Simulation summary

optB88-vdW run on LaLuNb2S8 (space group I-4) finished: V/N = 24 Å^3/atom
AM05 run on BaSrSi4 (space group F-43m) finished: V/N = 23 Å^3/atom
PET-MAD-S 1.6 (machine-learned potential) run on CaSr3N2F2 (space group R-3m) finished: V/N = 18 Å^3/atom
r²SCAN run on Cr2Ba2OSe2F2 (space group I4/mmm) (remark: not the ground state) finished: V/N = 19 Å^3/atom
GGA-PBEsol run on ZnAg2GeTe4 (space group I-42m) finished: V/N = 30 Å^3/atom
BEEF-vdW run on TiHf3C2N2 (space group Pmm2) finished: V/N = 12 Å^3/atom
HSE run on AlB4N4P (space group R3m) finished: V/N = 8 Å^3/atom
MEAM (force field) run on A15 PtV3, +1.6% biaxial strain in the (001) plane finished: V/N = 14 Å^3/atom [experiment: unstrained PtV3 (Pm-3n): volume = 13.89 Å³/atom (diffraction)]